Simulation summary

1. TiTaRuAl3 (Amm2): MACE-MPA-0 (machine-learned potential) ΔE_f -0.36 eV atom⁻¹
2. FeGaLa2O6 (#148): r²SCAN+rVV10 (remark: not the ground state) net magnetic moment μ 0.50 μ_B/atom
3. CaIn2TiO6 (R3): DFT (PBEsol) calculated VBM–CBM gap 2.72 eV
4. AlInPAs (#25): DFT (r2SCAN) (remark: without LO-TO splitting) highest optical phonon frequency at Γ 399 cm^-1
5. Cu3Mg2S4Te (#160): MACE-MPA-0 (machine-learned potential) lowest Γ-point phonon frequency excluding acoustic modes (imaginary reported as negative) 20.38 cm^-1
6. CsKScBiSe4 (P2/m): DFT (PBEsol) static ε_r 20.2
7. Al4GaBAs6 (#8): DFT (r2SCAN) unit-cell edge length a 20.37 Å, unit-cell parameter b 3.893 Å, cell length c 6.436 Å, density 4.153 g cm⁻³, mean NN distance 2.331 Å, cell angle beta (conventional cell) 90.08 °
8. InSb2O4Br (#123): DFT-LDA orientationally averaged effective hole mass (harmonic average) 0.656 mₑ, median of the energy distribution of optical transitions 5.384 eV
9. Bi6Ag3Pt2Ni (#148): WC (remark: doubtful: it includes the strain energy of another functional's geometry) formation energy referenced to the P-3m1 phases of PtAgBi2 and NiAgBi2 1.633 meV atom⁻¹
10. Zn2Li2Ca3P4 (#164): DFT-LDA (remark: doubtful: it includes the strain energy of another functional's geometry) ΔE_f -0.91 eV atom⁻¹
11. PdLaTe (#187): DFT (r2SCAN) N(E) within ~0.2 eV of E_F 0.787 states/eV per atom, average band velocity magnitude at E_F 3.314 10⁵ m/s, free-carrier plasma energy averaged over all directions 3.280 eV, intraband plasma frequency ω_p (E ∥ ab) 2.884 eV, Drude ħω_p (c-axis component) 3.954 eV, mean ρ_0 × λ over crystal directions 16.53 10⁻¹⁶ Ω m²
12. In2B3P5 (#44): hybrid DFT (HSE06) N(E) within ~0.2 eV of E_F 0.048 states/eV per atom
13. TaTi5C3N3 (P4mm): DFT (r2SCAN) phonon contribution to the basal-plane electrical resistivity at room temperature 24.88 uOhm cm, phonon contribution to the c-axis resistivity at room temperature 25.61 uOhm cm, electron-phonon coupling strength λ 0.722, conduction-electron mean free path at room temperature 4.166 nm
14. YLa3O (#221): hybrid DFT (HSE06) volume 28.1 Å³/atom
15. InGaSe2 (R3m): HSE06+D3(BJ) volume 25.8 Å³/atom
16. SnAu2Ag3 (#5): hybrid DFT (HSE06) N(E) within ~0.4 eV of E_F 0.225 states/eV per atom, maximum zone-centre phonon frequency ω_max of the modelled cell 145.7 cm^-1, formation energy referenced to the R32 phases of Au5Sn and Ag5Sn -32.17 meV atom⁻¹
17. Al4CdAs4Te (#160): DFT (r2SCAN) lowest Γ-point phonon frequency excluding acoustic modes (imaginary reported as negative) 30.51 cm^-1, directionally averaged lattice thermal conductivity κ_L at room temperature 12.04 W/(m·K), phonon thermal conductivity perpendicular to the c-axis at room temperature 16.25 W/(m·K), Tr(κ_L)/3 at room temperature with zero isotopic mass variance 12.11 W/(m·K)
18. SnAuPdSc (#216): DFT (r2SCAN) calculated VBM–CBM gap 0.00 eV
19. RuTi3CN3 (#99): GFN1-xTB (tight binding) volume 9.1 Å³/atom
20. InB3N4 (Cm), -1% biaxial strain in the (001) plane: DFT-LDA calculated lowest direct bandgap 0.474 eV
21. 3R-indium monoselenide, under +2.25% shear between [1-100] and [11-20]: HSE06+D3 (remark: without LO-TO splitting) highest optical phonon frequency at Γ 230 cm^-1 [experiment: unstrained InSe (gamma (layered), R3m): highest zone-centre phonon 227 cm⁻¹ (Raman)]
22. β-Co2As2O7 (C2/m), at 15 GPa: HISS (remark: doubtful: the cells may be in different spin or electronic states, so their differences needn't come from the stated change) volume 10.6 Å³/atom [experiment: Co2As2O7 (P-1) at ambient pressure: volume 11.81 Å³/atom (295 K, diffraction)]
23. GaCo2Ta (#225), (001) in-plane biaxial strain of -3.6%, no out-of-plane cell relaxation: v2-sregTM net magnetic moment μ 0.50 μ_B/atom
24. AlGa3Sb2As2 (#38): DFT (PBEsol) Voigt–Reuss–Hill shear modulus 33.66 GPa, E_VRH 84.83 GPa, maximum zone-centre phonon frequency ω_max of the modelled cell 337.7 cm^-1, formation energy referenced to the Amm2 phases of Ga3AlSb4 and Ga3AlAs4 31.51 meV atom⁻¹, Poisson's ratio (Voigt–Reuss–Hill average) 0.260, estimated Vickers hardness (empirical correlation) 5.082 GPa
25. Ga4SrO7 (#15), +1.6% [001] uniaxial strain: N12-SX calculated VBM–CBM gap 4.64 eV
26. Pd3ScMg2 (#123): DFT (r2SCAN) N(E) within ~0.2 eV of E_F 0.444 states/eV per atom
27. Al4Zn3Y (#123): HSEsol volume 17.8 Å³/atom
28. D022 tantalum trialuminide (#139): DFT-LDA N(E) within ~0.2 eV of E_F 0.164 states/eV per atom, average band velocity magnitude at E_F 3.356 10⁵ m/s
29. Ga3BNSb3 (Cm): DFT (r2SCAN) N(E) within ~0.2 eV of E_F 0.214 states/eV per atom
30. NiMnLuGe2 (#119): DFT (PBEsol) N(E) within ~0.4 eV of E_F 0.803 states/eV per atom, spin polarization P close to the Fermi level -14.25 %, maximum zone-centre phonon frequency ω_max of the modelled cell 314.7 cm^-1, maximum site-projected spin moment 1.681 μB, formation energy referenced to the I4/mmm phases of LuMn2Ge2 and LuNi2Ge2 50.94 meV atom⁻¹
31. NbCu (P2/m): hybrid DFT (HSE06) volume 14.9 Å³/atom
32. K2SiAs2 (Ibam): DFT (r2SCAN) ΔE_f -0.59 eV atom⁻¹